Calculations on cubic ZrPtSn (space group No. 216) with DFT-r2SCAN yield a mean linear thermal expansion at 300 K in the full quasi-harmonic approximation by r2SCAN of 7.3 10⁻⁶/K and a share of the positive part of the expansion at 300 K that modes with a negative Grüneisen parameter cancel, by r2SCAN of 0.0 %.

Calculations on tetragonal PbCdF$_{4}$ (space group No. 141) with DFT-HSE06 yield a calculated band gap of 5.3 eV.

With the learned potential PET-OMATPES, at its own relaxed structure and not DFT's, we obtain for orthorhombic LiCr$_{2}$O$_{4}$ (space group No. 26) a volume in a learned potential, at its own relaxed structure of 9.44 Å³ per atom, a formation energy in a learned potential, at its own relaxed structures of -2.390 eV per atom and an energy above rivals in a learned potential, at its own relaxed structures of -14 meV per atom.

With DFT-r2SCAN, we obtain for Co2HfIn (space group Fm-3m) a net magnetic moment of 0.0 μB/atom.

With DFT-PBEsol, we obtain for monoclinic Ag$_{5}$Pb$_{2}$O$_{6}$ (space group No. 12) a volume of 16 Å³/atom. As measured, Ag5Pb2O6 (P-31m) has a volume of 15.13 Å³/atom (diffraction).

Calculations on tetragonal ScPd$_{2}$Si$_{2}$ (space group No. 139) with DFT-r2SCAN yield a formation energy of -0.8 eV/atom.

Calculations on rhombohedral bismuth orthoborate (space group No. 146) with DFT-HSE06 yield a calculated band gap of 3.8 eV.

Calculations on monoclinic NaAsSeS (space group No. 6) with rev-vdW-DF2 yield a density of 3.67 g/cm³ and an energy above competing phases of -14 meV/atom.

With r2SCAN+U, we obtain for Na3CrF6 (space group P21/c) a volume of 12 Å³/atom. In experiments on Na3CrF6 (P21/c), the volume is 12.39 Å³/atom (diffraction).

Calculations on hexagonal LuZn$_{3}$ (space group No. 194) with DFT-r2SCAN yield a formation energy of -0.3 eV/atom.

Calculations on ThSi2-type uranium disilicide with DFT-r2SCAN yield a volume of 19 Å³/atom. Experiment gives it a volume of 18.14 Å³/atom (diffraction).

With DFT-HSE06, we obtain for monoclinic Be(HCO$_{3}$)(OH) (space group No. 9) a calculated band gap of 7.8 eV.

Calculations on PrOsSi3 (space group I4mm) with DFT-PBE yield a volume of 18 Å³/atom.

With DFT-r2SCAN, we obtain for tetragonal Ca$_{5}$AlSi$_{2}$ (space group No. 140) a volume of 28 Å³/atom.

Calculations on monoclinic LiAlVN$_{3}$ (space group No. 9) with DFT-r2SCAN yield a calculated band gap of 2.0 eV.

Calculations on orthorhombic sodium tetrathiotantalate (space group No. 36) with DFT-PBE yield a calculated band gap of 2.3 eV.